Calculated properties

| formula | symmetry | system | theory | remark | result | experiment |
|---|---|---|---|---|---|---|
| Au2VNb3 | P1, no. 1 | - | r2SCAN meta-GGA | - | density 11.86 g/cm³; mean distance to the nearest neighbour 2.735 Å | - |
| AlS | P-3m1, no. 164 | - | MS2 | - | calculated smallest direct gap 2.721 eV | - |
| LiNaGe2Cl6 | R3, no. 146 | - | DFT (PBEsol) | - | shear modulus (Hill average) 5.16 GPa; Young's modulus (Hill average) 13.00 GPa; elastic constant C11 17.48 GPa; elastic constant C12 8.98 GPa; elastic constant C13 4.71 GPa; elastic constant C33 12.27 GPa | - |
| C6H4F8N2O6 | P-1, no. 2 | +1.6% biaxial strain in the (100) plane | rVV10 | - | energy relative to the unstrained cell 0.512 meV/atom; mean in-plane stress, positive in tension 0.410 GPa | - |
| VTaNb3N5 | Cm, no. 8 | -2% biaxial strain in the (001) plane | r2SCAN meta-GGA | doubtful: the average over energy may be far from the value at the Fermi level itself, and can even change the other way | density of states within about 0.2 eV of the Fermi level 0.105 states/eV per atom | - |
| SrRh6Sn3P | P-6m2 | - | PET-OMAD-S (machine-learned potential) | - | lowest optical phonon at the zone centre (negative if imaginary) 85.87 cm⁻¹ | - |
| γ-MgH2 | - | +1.6% uniaxial strain along [010] | HSE06 hybrid DFT | - | calculated band gap 4.82 eV | - |
| ordered Y2S0.5Te2.5 | C2/m, no. 12 | - | DFT (PBEsol) | - | volume 31.1 Å³ per atom | - |
| Ta2Ge3 | C2/m | - | DFT (PBEsol) | - | volume 16.3 Å³ per atom | - |
| Co3P2O8 | P-1 | - | DFT (PBEsol) | - | shear modulus (Hill average) 33.39 GPa; Young's modulus (Hill average) 88.89 GPa; largest spin moment on one atom 2.553 μB; Poisson's ratio (Hill average) 0.331; longitudinal speed of sound in a polycrystal 5.594 km/s; transverse speed of sound in a polycrystal 2.812 km/s | Co3P2O8 (P21/c): ordered moment 3.49 μB (single crystal, for Co, 4.2 K, single-crystal neutron diffraction) |
| BiGa | Pm-3m, no. 221 | - | DFT-LDA | - | density of states within about 0.2 eV of the Fermi level 0.529 states/eV per atom; mean Fermi velocity 12.45 10⁵ m/s | - |
| GaZr4Si | I422, no. 97 | at 6 GPa | optPBE-vdW | - | volume 19.1 Å³ per atom | - |
| ordered Sn0.5Si3.5C | Cm, no. 8 | +1.6% biaxial strain in the (001) plane | HSE06 hybrid DFT | doubtful | calculated band gap 0.35 eV | - |
| NiCoAs | F-43m, no. 216 | - | HSE06 hybrid DFT | - | mean Fermi velocity 4.893 10⁵ m/s | - |
| W3CAs | Cmcm | - | DFT (PBEsol) | without LO-TO splitting | top optical phonon 829 cm⁻¹ | - |
| SnNaBr3 | P1, no. 1 | - | PET-MAD-S 1.6 (machine-learned potential) | doubtful: it includes the strain energy of another functional's geometry | energy relative to the Cmc21 order -1.662 meV/atom | - |
| NiRuNbHf | P4mm, no. 99 | - | SevenNet-l3i5 (machine-learned potential) | - | shear modulus (Hill average) 12.84 GPa; Young's modulus (Hill average) 37.69 GPa; elastic constant C11 216.6 GPa; elastic constant C12 162.8 GPa; elastic constant C13 186.6 GPa; elastic constant C33 227.0 GPa | - |
| BaSe2S | P-421m, no. 113 | - | HSE06 hybrid DFT | - | volume 28.0 Å³ per atom | - |
| Ni7Fe2 | P-62m, no. 189 | -1.2% biaxial strain in the (10-10) plane | DFT (PBEsol) | - | net moment 1.04 μB per atom | - |
| Mg3TeSe2 | Immm, no. 71 | +2% biaxial strain in the (010) plane | RS-DDH | - | calculated smallest direct gap 1.536 eV | - |
| ordered Ga0.8Al0.2As | I-4, no. 82 | - | DFT-LDA | - | energy of formation -0.35 eV per atom | - |
| Ir5Sc4Y | P4/mmm, no. 123 | - | PET-OMat-S (machine-learned potential) | - | elastic constant C44 71.86 GPa; Poisson's ratio (Hill average) 0.320; longitudinal speed of sound in a polycrystal 4.498 km/s; transverse speed of sound in a polycrystal 2.315 km/s; elastic Debye temperature 297.3 K | - |
| CuSi | P63/mmc, no. 194 | - | DFT-LDA | - | mean Fermi velocity 8.159 10⁵ m/s; energy relative to the Immm structure 359.4 meV/atom | - |
| LiSbO2 | P4/nmm, no. 129 | - | r2SCAN+D3(BJ) | - | volume 12.8 Å³ per atom | - |
| SrSiF6 | R-3 | - | r2SCAN meta-GGA | - | volume 13.5 Å³ per atom | - |
| AuCs3Ge4 | Pmmn, no. 59 | - | DFT-LDA | - | volume 33.3 Å³ per atom | volume 35.69 Å³/atom (diffraction) |
| Pd4Ti3 | I4/mmm, no. 139 | - | EAM (force field) | doubtful: the cell is unstable against strain in DFT | bulk modulus 143 GPa | - |
| IrLa2Ge | P21/m, no. 11 | - | SevenNet-0 (machine-learned potential) | doubtful: it relaxed to a cell whose proportions differ from the given one's by over 8% | bulk modulus 65 GPa | - |
| Ti2Si | Cmcm, no. 63 | - | DFT (PBEsol) | - | density of states within about 0.2 eV of the Fermi level 0.939 states/eV per atom | - |
| Mg3BN3 | P4/mmm | +1.5% uniaxial strain along [001], other dimensions held | PET-OMat-S (machine-learned potential) | - | energy relative to the unstrained cell 1.705 meV/atom; uniaxial stress, positive in tension 3.326 GPa | - |
| MnHgSSe | Cm, no. 8 | - | SevenNet-l3i5 (machine-learned potential) | - | shear modulus (Hill average) 11.92 GPa; Young's modulus (Hill average) 33.01 GPa; Poisson's ratio (Hill average) 0.385; longitudinal speed of sound in a polycrystal 3.313 km/s; transverse speed of sound in a polycrystal 1.433 km/s; elastic Debye temperature 162.2 K | - |
| AlMo4GeC2 | P-6m2, no. 187 | - | PET-OMat-S (machine-learned potential) | - | lowest optical phonon at the zone centre (negative if imaginary) 72.17 cm⁻¹ | - |